First-principles data

Mg2Y3Sn in P-3m1 (+1.2% biaxial strain in the (0001) plane) was studied in MGGAC, where its theoretical band gap equals 0.00 eV.
carbon ditelluride (CTe2) in P42/mnm was studied in rVV10, where its CBM effective mass equals 0.52 m_e.
Within GGA-PBEsol, BeGeN2 in I-42d is found to have a heat of formation of -0.77 eV/atom.
Within MEAM (force field), Mn6Fe3Co2Ni in Cm (+1.5% biaxial strain in the (001) plane) is found to have a cell volume per atom of 11.9 Å³ per atom.
Within optB88-vdW, cubic perovskite BaNbO3 in Pm-3m (at 3 GPa) is found to have a N(E) within ~0.2 eV of EF of 0.252 states/eV per atom.
rock-salt InP in Fm-3m (+1.6% uniaxial strain along [110]) was studied in PET-OMAD-S (machine-learned potential), where its strain energy Es equals 1.280 meV per atom and its uniaxial tensile stress (negative in compression) equals 1.266 GPa.
MgCu2SnTe4 in Amm2 was studied in GGA-PBEsol, where its heat of formation equals -0.24 eV/atom.
Within r²SCAN, CdSnCl6 in R-3 is found to have an elastic constant C33 of 59.22 GPa, an elastic constant C44 of 19.16 GPa, an isotropic Poisson ratio (VRH) of 0.261, a speed of sound (longitudinal, polycrystalline) of 3.664 km/s, a vt (polycrystal) of 2.084 km/s and a θD^el of 235.8 K.
Within SevenNet-l3i5 (machine-learned potential), Li2CaMgF6 in R3 is found to have a heat of formation of -3.42 eV/atom.
Within r²SCAN, Pb3STeSe in C2/m (+1.2% biaxial strain in the (100) plane) is found to have a CBM effective mass of 0.16 m_e.
ordered SrNi2Mg1.5Zn1.5 in P2/m was studied in r²SCAN, where its density equals 5.141 g/cm³, its nearest-neighbor distance averaged over all atoms equals 2.608 angstrom, its unit-cell parameter a equals 5.583 angstrom, its unit-cell parameter b equals 7.920 angstrom, its c equals 5.647 angstrom and its cell angle beta (conventional cell) equals 118.6 deg.
Within GGA-PBEsol, Ti2W3O12 in Pbcn is found to have a heat of formation of -2.41 eV/atom.
Within r²SCAN, Ta4Pt5Pd in P4/mmm (+4.5% uniaxial strain along [100], other dimensions held) (remark: doubtful) is found to have a strain energy Es of 34.59 meV per atom.
HfGeSe4 in I41/a was studied in SevenNet-l3i5 (machine-learned potential), where its cell volume per atom equals 23.6 Å³ per atom.
Hf4O4TeS3 in Amm2 was studied in DD-RSH-CAM, where its theoretical band gap equals 0.96 eV.
hcp aluminum (-1.6% uniaxial strain along [0001]) was studied in r²SCAN (remark: doubtful: the k-mesh, or the interpolation on it, may be too coarse), where its cell volume per atom equals 15.8 Å³ per atom. In the lab, unstrained Al (Fm-3m) shows a volume of 16.60 Å³/atom (diffraction).
C15H10O2 in P-1 (at 3 GPa) was studied in r²SCAN+D3(BJ), where its cell volume per atom equals 8.0 Å³ per atom. In the lab, C15H10O2 (P-1) at ambient pressure shows a volume of 9.78 Å³/atom (296 K, diffraction).
Sn3Ge12Pb in P3m1 was studied in MACE-MPA-0 (machine-learned potential), where its cell volume per atom equals 26.6 Å³ per atom.
NbW8 in I4/mmm was studied in GFN1-xTB (tight binding), where its cell volume per atom equals 16.8 Å³ per atom.
Within LDA, Ni3Pt in P63/mmc (on the lattice of Ni3Fe) is found to have a theoretical band gap of 0.00 eV.
KAlSiO4 in I-4 was studied in GGA-PBEsol, where its hole effective mass mh* harmonically averaged over directions equals 2.482 m_e and its median optical transition energy equals 12.33 eV.
AcInOTe2 in P4/nmm was studied in GGA-PBEsol, where its cell volume per atom equals 27.3 Å³ per atom.
tetragonal molybdenum monoboride (+2% uniaxial strain along [001]) was studied in vdW-DF2, where its cell volume per atom equals 11.0 Å³ per atom. In the lab, unstrained MoB (I41/amd) shows a volume of 10.23 Å³/atom (diffraction).
ScMnAu2 in P4/mmm (on the lattice of ScMnPt2) was studied in MS1, where its N(E) within ~0.2 eV of EF equals 0.619 states/eV per atom, its ⟨vF⟩ equals 5.404 10⁵ m/s, its spin polarization near EF equals -16.76 % and its maximum atom-resolved spin moment equals 3.710 μB.